| crystal | symmetry | system | theory | remark | result | experimental value |
|---|---|---|---|---|---|---|
| CaZn2 | Imma, no. 74 | P = 1 GPa | LDA | - | average volume per atom 18.6 Å^3/atom | - |
| Cs6PAs | P-6m2 | - | PBE+D3(BJ) | - | average volume per atom 48.1 Å^3/atom | - |
| K3LiCr2O8 | P-3m1 | - | PBE | doubtful | mh* (harmonic average over directions) 3.661 m_0 | - |
| Cu2SnGeO6 | R3 | at 4 GPa | PBE+D3(BJ) | - | net magnetic moment μ 0.20 μ_B/atom | - |
| WMo2C3 | P-6m2, no. 187 | uniaxial strain ∥ [1-100]: +2% | revTPSS | - | average volume per atom 10.4 Å^3/atom | - |
| RhCo | Pm-3m, no. 221 | - | MACE-MPA-0 (machine-learned potential) | - | relative energy E_rel (reference: P-6m2 structure) 126.4 meV atom⁻¹ | - |
| Pb2MnTeO6 | I4/mmm, no. 139 | - | PBE+U | - | lattice parameter a 5.796 angstrom; c lattice constant 8.176 angstrom | - |
| WTe2 | - | 2D sheet | LDA | - | electron affinity (EA) 3.65 eV | - |
| Ga3AlN4 | Pm, no. 6 | - | PBE+D3 | - | calculated minimum direct energy gap 2.241 eV | Ga3AlN4 (alloy, P63mc): band gap 3.95 eV (film, 106 nm, 300 K, spectroscopic ellipsometry) |
| K2NiFeF7 | Imma, no. 74 | - | PBE+U | - | ΔEf -2.78 eV atom⁻¹ | - |
| HfWTi2O8 | Cmmm, no. 65 | uniaxial strain ∥ [100]: -3%, transverse dimensions constant | HSEsol | - | calculated bandgap 0.00 eV | - |
| wurtzite AlN | - | uniaxial strain ∥ [0001]: +2%, transverse dimensions constant | PBE+D2 | - | calculated bandgap 4.02 eV | unstrained AlN (2H, P63mc): band gap 6.2 eV (direct) |